First-principles data

[GGA-PBEsol] CoFe, (110) slab, thickness t ≈ 10 Å: a-axis lattice constant = 2.811 Å, unit-cell edge length b = 3.975 Å, avg. NN distance rNN = 2.388 Å, vertical height h between the lowest and highest atoms = 7.933 Å
[PET-OMat-S (machine-learned potential)] delta′-NbN, (10-10) face, 10.1-Å-thick slab: surface formation energy = 1.54 J/m²
[HSE06@PBE] wurtzite ZnO (P63mc), (10-10) surface, 14.2 Å film: theoretical bandgap energy = 2.43 eV [measured: bulk ZnO (P63mc): band gap 3.44 eV]
[HSE03] rutile (TiO₂), (100) face, 9.2-Å-thick slab: theoretical min. direct gap = 3.783 eV [measured: bulk TiO2 (rutile, P42/mnm): smallest direct gap 3.2 eV]
[MEAM (force field)] CoAl₂ (P-3m1, trigonal) (remark: doubtful: it relaxed to a cell whose proportions differ from the given one's by over 8%): mean atomic volume = 13.9 Å^3/atom
[TPSS] rock-salt NaCl (Fm-3m): longitudinal sound speed in the polycrystalline material = 4.327 km s⁻¹, shear sound speed (polycrystalline) = 2.550 km s⁻¹, elastic Debye temperature θD = 296.1 K [measured: longitudinal speed of sound 4.556 km/s (B1 rock salt, 300 K, ultrasonic measurement on single crystals), transverse speed of sound 2.612 km/s (rock salt, 300 K, Hill average from single-crystal constants, ultrasonic pulse), Debye temperature 281 K (representative value)]
[GGA-PBEsol] zinc-blende CdTe: mean atomic volume = 34.4 Å^3/atom [measured: volume 34.01 Å³/atom (diffraction)]
[PBE+D3(BJ)] ordered InSe₀.₅S₀.₅ (R3m, rhombohedral), freestanding sheet, 2-layer slab (remark: doubtful): CBM depth below vacuum = 4.86 eV
[PBE+D3(BJ)] stishovite (SiO₂) (P4₂/mnm, tetragonal), (110) face, 8.9-Å-thick slab: ionization potential (IP) = 7.86 eV [measured: SiO2 (amorphous): ionisation energy 9.4 eV]
[DFT-LDA] AlIn₅P₂As₄ (Pm, monoclinic): theoretical E_gap (HOMO-LUMO) = 0.102 eV
[r²SCAN] CrB-type YbSi (Cmcm, orthorhombic), neutral V_Yb, 32-atom supercell, Yb-rich conditions (remark: doubtful): defect formation energy = 2.81 eV
[GGA-PBE] Pd₃Ir (Pm-3m, cubic): near-Fermi-level density of states (DOS, window half-width ≈ 0.4 eV) = 1.510 states/eV per atom, Hill shear modulus = 84.40 GPa, VRH-averaged elastic modulus E = 223.4 GPa, highest Γ-point phonon frequency of the simulation cell = 217.2 cm-1, mixing energy relative to Pd and Ir in the Fm-3m structure = 136.7 meV/atom, polycrystalline Poisson's ratio ν (Hill average) = 0.324